{"formula": "AlTiCN", "sg": "R3m", "xc": "DFT-PBEsol", "V/N [Å³ per atom]": 9.3}
{"formula": "rhombohedral LuKS2", "sg": "R-3m", "experimental value": "highest zone-centre phonon = 287 cm⁻¹ (single crystal, 300 K, Raman)", "xc": "PET-OMAD-S (machine-learned potential)", "remark": "without LO-TO splitting", "highest-frequency Γ mode without LO–TO splitting [cm⁻¹]": 245}
{"formula": "trigonal ZnCdS2", "sg": "P3m1", "xc": "DFT-PBEsol", "V/N [Å³ per atom]": 21.9}
{"formula": "antiperovskite Ti3InC", "sg": "Pm-3m", "xc": "DFT (LDA)", "V/N [Å³ per atom]": 14.4}
{"formula": "trigonal AlGa2P3", "sg": "P3m1", "xc": "PET-OMAD-S (machine-learned potential)", "remark": "without LO-TO splitting", "highest-frequency Γ mode without LO–TO splitting [cm⁻¹]": 432}
{"formula": "antifluorite Na2O", "case": "at 10 GPa", "experimental value": "Na2O (Fm-3m) at ambient pressure: volume = 14.25 Å³/atom (diffraction)", "xc": "PBE+D3(BJ)", "V/N [Å³ per atom]": 12.0}
{"formula": "rhombohedral CdCaC2O6", "sg": "R-3", "xc": "DFT-PBE", "harmonic mean of the directional hole effective masses [m_e]": 2.163}
{"formula": "hexagonal Al5Ta", "sg": "P6_322", "xc": "PET-OMAD-S (machine-learned potential)", "V/N [Å³ per atom]": 15.8}
{"formula": "CsCl-type ZnSc", "experimental value": "volume = 18.80 Å³/atom (diffraction)", "xc": "DFT (LDA)", "V/N [Å³ per atom]": 17.2}
{"formula": "tetragonal AlGa2PSb2", "sg": "I-4m2", "xc": "HSE06@PBE", "calculated band-gap energy [eV]": 1.08}
{"formula": "cubic Cu3Pt", "sg": "Pm-3m", "case": "+1.5% biaxial strain in the (111) plane, other dimensions held", "xc": "SevenNet-l3i5 (machine-learned potential)", "strain energy [meV/atom]": 6.681, "mean in-plane stress σ∥ (positive = tensile) [GPa]": 5.271}
{"formula": "NaN3", "sg": "R-3m", "case": "+1% uniaxial strain along [0001]", "xc": "HSE06@PBE", "calculated direct band gap [eV]": 5.712}